Computed values

| Compound | Space group | Case | Functional | Remark | Mean atomic volume [Å³ per atom] | lab value |
|---|---|---|---|---|---|---|
| In2PbZrO6 | R3 | - | DFT-PBEsol | - | 13.7 | - |
| Al2LaLuO6 | P-3m1, #164 | external pressure of 20 GPa | PET-OMat-S (machine-learned potential) | - | 11.3 | - |
| GePb4Si7 | P3m1, #156 | external pressure of 8 GPa | DFT-r2SCAN | - | 23.3 | - |
| AgLa2Nd | I4/mmm, #139 | - | DFT-PBEsol | - | 29.2 | - |
| Ga2Hf4S | C2/m, #12 | - | PET-OMat-S (machine-learned potential) | - | 18.9 | - |
| Ni3CuAl2 | P3m1 | -2.4% biaxial strain in the (11-20) plane | DFT (LDA) | - | 11.1 | - |
| Cu2FeAlO4 | P312 | - | DFT-r2SCAN | - | 10.6 | - |
| Ag2BaSnZn | Imm2, #44 | - | HISS | - | 25.3 | - |
| B2Ru3Si2 | Cmmm, #65 | - | PET-MAD-S 1.6 (machine-learned potential) | - | 10.8 | - |
| Ag2S2SiTe2Zn | C2, #5 | - | PET-MAD-S 1.6 (machine-learned potential) | - | 24.8 | - |
| post-perovskite Al2O3 | - | - | PET-MAD-S 1.6 (machine-learned potential) | - | 8.2 | Al2O3 (R-3c): volume 8.47 Å³/atom (diffraction) |
| ZrRuIr2 | P4/mmm | - | MACE-MPA-0 (machine-learned potential) | - | 15.8 | - |
| AlNi4 | I4/m, #87 | - | DFT-PBEsol | - | 10.8 | - |
| Ge2Mn2Yb | I4/mmm, #139 | (001) biaxial strain, ε = +1.6% | PET-OMat-S (machine-learned potential) | not the ground state | 16.7 | unstrained Ge2Mn2Yb (I4/mmm): volume 17.89 Å³/atom (diffraction) |
| La4O12Ti3 | R-3, #148 | - | DFT-PBEsol | - | 12.1 | volume 12.33 Å³/atom (diffraction) |
| Al4CdSb4Se | R3m, #160 | [11-20] axis strained uniaxially by -2.4% | DFT-PBEsol | - | 28.8 | - |
| Co7Fe2Pt3 | Cm, #8 | - | SevenNet-0 (machine-learned potential) | - | 12.3 | - |
| MnPd8 | I4/mmm, #139 | - | DFT-PBEsol | - | 14.4 | - |
| CaAuAs | P-62m | - | PET-OMAD-S (machine-learned potential) | - | 20.4 | - |
| Ba2MnS6U | Fm-3m, #225 | - | SevenNet-l3i5 (machine-learned potential) | - | 24.1 | - |
| Ta4Ga3Al | Pmm2 | - | DFT-HSE06 | - | 16.3 | - |
| AlHf2N5TiW | Imm2, #44 | [010] axis strained uniaxially by -1% | PET-OMat-S (machine-learned potential) | - | 10.3 | - |
| Hg2SnTe4Zn | R3m, #160 | - | DFT-r2SCAN | - | 36.1 | - |
| Cl6NS2Sb | Immm, #71 | - | rev-vdW-DF2 | - | 25.3 | volume 26.22 Å³/atom (diffraction) |
| Cd5HgS3Te3 | Cm | - | DFT-PBEsol | - | 29.3 | - |
| Co9InSn2 | P4/mmm, #123 | - | DFT-PBEsol | - | 12.5 | - |
| Zn3Cd5S8 | Pm | - | DFT-r2SCAN | - | 23.1 | - |
| CuAuAgIn | F-43m | - | MACE-MPA-0 (machine-learned potential) | - | 17.4 | - |
| Cd5Sn3 | P4/mmm, #123 | - | TM | doubtful: the cell isn't fully relaxed | 23.0 | - |
| CIn2Mo2 | P63/mmc, #194 | (0001) biaxial strain, ε = +2% | DFT-r2SCAN | - | 17.1 | - |
| C10H10Br2N2 | P-1, #2 | - | HSE06+D3(BJ) | - | 11.6 | - |
| Ir3Mo2 | P3m1, #156 | external pressure of 12 GPa | MACE-MPA-0 (machine-learned potential) | - | 14.3 | - |